Computed values

With r2SCAN+rVV10, we obtain for La2MgO2Se2 (P4_2/nmc, tetragonal) a V/N of 21.6 Å³ per atom.
Calculations on MgB4 (magnesium tetraboride) (Pnma, orthorhombic) with r²SCAN yield a V/N of 8.9 Å³ per atom. As measured, it has a volume of 9.04 Å³/atom (diffraction).
With r2SCAN+U+rVV10, we obtain for CuGeO3 (copper germanate) (C2/m, monoclinic) a V/N of 11.3 Å³ per atom. Experimentally, CuGeO3 (Pmma) has a volume of 11.98 Å³/atom (diffraction).
Calculations on Mn2Fe3Co4Pd9 (P4/mmm, tetragonal) with r²SCAN yield a V/N of 13.5 Å³ per atom.
Calculations on Hf3GeN2 (P63/mmc) with r2SCAN+rVV10 yield a V/N of 13.8 Å³ per atom.
Calculations on K2BaP4 (Cmcm, orthorhombic) (NSP calculation) with r²SCAN yield a V/N of 28.4 Å³ per atom.
Calculations on CsSeS3 (P1, triclinic) with r2SCAN+rVV10 yield a V/N of 31.8 Å³ per atom.
Calculations on BaLaPd4GeSi3 (P4/nmm) with GGA-PBEsol yield a V/N of 19.3 Å³ per atom.
Calculations on WFe4Pb2 (Ibam) with r²SCAN yield a V/N of 17.6 Å³ per atom.
Calculations on ScNi3Cu2 (R3m, rhombohedral) with r²SCAN yield a V/N of 12.4 Å³ per atom.
With r²SCAN, we obtain for La2Ti2SiO9 (C2/m, monoclinic) a V/N of 12.5 Å³ per atom. In experiments on La2Ti2SiO9 (C2/m), the volume is 12.42 Å³/atom (diffraction).
Calculations on Mg2CoN2 (Cmme, orthorhombic) with r2SCAN+rVV10 yield a V/N of 11.2 Å³ per atom.